We ran PBE+U on Ag2SnMn3O8 [Cmc21] and found that its net magnetic moment μ is 0.8 μB per atom.

We ran DFT-PBE on Pb2SrF6 [I4/mmm] and found that its V/N is 19 Å³/atom.

When GeSi<sub>5</sub>W<sub>3</sub> [Fmm2] (-3% uniaxial deformation along [001]) is calculated with DFT-r2SCAN, the length of lattice vector a is 4.598 Å, the cell length b is 13.79 Å, the lattice parameter c is 7.626 Å, the density is 10.50 g/cm^3, the average nearest-neighbor distance is 2.528 Å and the minimum distance from Si to its nearest neighbors is 2.511 Å.

When Hg<sub>3</sub>PbS<sub>6</sub>Zn<sub>2</sub> [P3m1] is calculated with GLLB-SC, the hole eff. mass (directional harmonic avg.) is 0.417 m_e.

When LaSr [P-6m2] is calculated with AM05, the K<sub>0</sub> is 22 GPa.

When CN<sub>3</sub>Ru<sub>2</sub>Ta<sub>2</sub> [P3m1] is calculated with DFT-PBE, the density of states within about 0.2 eV of the Fermi energy is 0.619 states/eV per atom.

When CoCu [Pmmn] is calculated with DFT-PBE, the density of states within about 0.2 eV of the Fermi energy is 0.860 states/eV per atom, the average v<sub>F</sub> is 3.128 10⁵ m/s, the spin polarization ratio near the Fermi energy is -61.52 % and the largest on-site spin moment is 1.541 Bohr magnetons.

We ran PBE+D3(BJ) on MoS<sub>4</sub>W [P-6m2] ((0001) plane strained biaxially by -2.4%) and found that its static k value is 12.

When GaN<sub>2</sub>Y [R-3m] (constrained to the ScGaN<sub>2</sub> lattice) is calculated with WC, the hole eff. mass (directional harmonic avg.) is 0.692 m_e.

We ran SevenNet-l3i5+D3(BJ) (machine-learned potential) on wurtzite ClCu [P6<sub>3</sub>mc] (-3% uniaxial deformation along [11-20]) and found that its E(ε) − E(0) is 1.115 meV/atom and its axial stress under uniaxial loading (tensile positive) is -0.620 GPa.

When Ag<sub>7</sub>Cd [Cmmm] is calculated with DFT-PBEsol, the density of states within about 0.2 eV of the Fermi energy is 0.267 states/eV per atom.

We ran DFT-PBE on Fe<sub>4</sub>PdRu [Cmme] ((001) plane strained biaxially by -1.2%) (remark: doubtful) and found that its E(ε) − E(0) is 4.343 meV/atom.

We ran HSE06@PBE on CdS<sub>2</sub>Zn [R3m] and found that its computed energy gap is 2.2 eV.

We ran PBE+SOC on NbW [Pm-3m] and found that its density of states within about 0.2 eV of the Fermi energy is 0.591 states/eV per atom and its average v<sub>F</sub> is 7.823 10⁵ m/s.

We ran DFT-PBE on Al<sub>3</sub>GaO<sub>6</sub> [Cm] and found that its hole eff. mass (directional harmonic avg.) is 3.453 m_e.

When Ge<sub>3</sub>Ni<sub>6</sub>Si<sub>3</sub>Ta [P-6m2] is calculated with PET-OMat-S (machine-learned potential), the elastic stiffness coefficient c<sub>44</sub> is 82.17 GPa, the Poisson's ratio (Voigt–Reuss–Hill average) is 0.303, the polycrystalline P-wave velocity is 5.606 km/s, the aggregate shear-wave velocity V<sub>S</sub> is 2.980 km/s and the θ<sub>D</sub> from elastic constants is 424.6 K.

We ran PET-OMat-S (machine-learned potential) on CsSnI3 [P4/mbm] and found that its formation energy from the elements is -1.1 eV atom⁻¹.

When B1 MgO is calculated with PET-OMAD-S (machine-learned potential), the arithmetic mean of the Voigt and Reuss shear moduli is 126.8 GPa, the polycrystalline Young's modulus (Hill) is 302.2 GPa, the elastic stiffness coefficient c<sub>11</sub> is 295.9 GPa, the elastic stiffness coefficient c<sub>12</sub> is 97.24 GPa, the elastic stiffness coefficient c<sub>44</sub> is 149.3 GPa and the Poisson's ratio (Voigt–Reuss–Hill average) is 0.192. As measured, it has a shear modulus of 130.2 GPa (periclase (rocksalt), 298 K, adiabatic), a Young's modulus of 300 GPa (rock-salt), a C11 of 289 GPa (single crystal, 293 K), a C12 of 95.36 GPa (single crystal, 298 K), a C44 of 152.8 GPa (rock salt, single crystal, 300 K, Brillouin light scattering with XRD) and a Poisson's ratio of 0.185 (isotropic average of measured elastic constants).

We ran HSEsol on CuI<sub>4</sub>Na<sub>3</sub> [R-3m] (pressurized to 0.5 GPa) and found that its computed minimum direct band gap is 3.295 eV.

When alpha-ScHO2 [Pnma] is calculated with PBE0, the computed energy gap is 7.3 eV.

When Al<sub>2</sub>GaP<sub>3</sub> [I-4m2] (constrained to the GaAl<sub>2</sub>As<sub>3</sub> lattice) is calculated with DFT-PBE, the computed minimum direct band gap is 1.420 eV.

When a sheet of GeSe (+2% in-plane uniaxial strain perpendicular to the shortest lattice vector, other dimensions fixed) is calculated with DFT (LDA), the CBM depth below vacuum is 3.7 eV.

We ran DFT-PBE on AlN<sub>3</sub>ScY [Imm2] and found that its computed energy gap is 0.6 eV.

When LuNbO<sub>6</sub>Pb<sub>2</sub> [P4/mmm] is calculated with DFT-PBEsol, the computed minimum direct band gap is 0.490 eV.